Computed values

Calculations on the (10-1) surface of Ca9Si4O16(O2) [P21/c] with r2SCAN (remark: may be polar) yield a surface energy per unit area of 1.26 J/m2. Calculations on K₃ZnH₅ [I4/mcm, no. 140] with HSE06 yield a computed smallest valence-to-conduction band separation at the same k-point of 4.85 eV. With r2SCAN+rVV10, we obtain for Pt₂Cu(0001) surface [P3̄m1, no. 164] an electron work function of 5.73 eV. Calculations on orthorhombic CsPbCl3 [Pnma] with r2SCAN+rVV10 yield a volume per atom of 34.6 Å3/atom. Experiment gives CsPbCl3 (Pm-3m) a volume of 35.22 Å³/atom (diffraction). With r2SCAN, we obtain for Ba₁₂H₅F₁₉(110) surface [P4̄2m, no. 111] a surface energy per unit area of 0.45 J/m2. With r2SCAN+rVV10, we obtain for Si₃O₅S [C2/m, no. 12] a heat of formation of -2.58 eV/atom. With HSE06 with spin-orbit coupling, we obtain for PdHf₂S₄ [C2/m, no. 12] a minimum direct gap minus fundamental gap from HSE06 with spin-orbit coupling of 0.00 eV and a SOC-induced band gap narrowing (HSE06) of 0.03 eV. With r2SCAN, we obtain for beta1-Ni₃Si a bulk modulus B_0 of 241 GPa. Calculations on In₃AlO₆(010) surface [Pna2₁, no. 33] with r2SCAN yield a surface energy per unit area of 1.35 J/m2. With r2SCAN, we obtain for TaGa₂(131) surface [Cmcm, no. 63] an electron work function of 4.40 eV. With r2SCAN, we obtain for the (102) surface of Sr4Ti4O11 [Amm2] a surface energy per unit area of 1.20 J/m2. With r2SCAN, we obtain for a neutral vacant O site in Be₂(BO₃)F [R3̄c, no. 167] a change in net magnetic moment per vacancy of 0.00 μB.